DFT-PBEsol predicts that Pt (I4/mmm) has a mean density of states in a window of roughly ±0.2 eV centred on EF of 1.097 states/eV per atom, an avg. Fermi velocity vF of 6.693 10⁵ m/s, an isotropic shear modulus μ (Hill approximation) of 73.87 GPa, a Young's modulus (Voigt–Reuss–Hill average) of 203.8 GPa, an elastic stiffness constant C11 of 308.9 GPa and an elastic stiffness constant C12 of 292.8 GPa. Measurements on Pt (Fm-3m) find a Young's modulus of 167 GPa (polycrystal, drawn). Measurements on Pt (fcc, Fm-3m) find a shear modulus of 61 GPa.
r²SCAN+rVV10 predicts that LaVO4 (I41/a) has a calculated smallest direct gap of 3.598 eV.
DFT (LDA) predicts that Mg4GeSe5 (I4/m) (+1.5% biaxial strain in the (001) plane) has a strain energy of 4.205 meV/atom and an average in-plane stress (σxx + σyy)/2 (tensile > 0) of 2.233 GPa.
DFT-HSE06 predicts that Ti5Mo3 intermetallic (Cmmm) has a mean density of states in a window of roughly ±0.2 eV centred on EF of 0.808 states/eV per atom.
r²SCAN+D3(BJ) gives Si2Sb2Te5Se (P1) an average distance from Se to the nearest atom of 2.280 angstrom.
rVV10 gives 2H-MoTe2 (P63/mmc) (+1% axial strain in the [0001] direction) (remark: without LO-TO splitting) an ω_max(Γ) of 273 cm-1. As measured, unstrained MoTe2 (P63/mmc) has a highest zone-centre phonon of 290 cm⁻¹ (micro-Raman).
r²SCAN+D4 predicts that HgTe (P3221) has a volume of 31.5 Å3/atom. When HgTe (F-43m) is measured, the volume is 33.50 Å³/atom (diffraction).
vdW-DF-cx predicts that Ti3Sn intermetallic (Pm-3m) (+1% axial strain in the [111] direction) has a volume of 17.5 Å3/atom.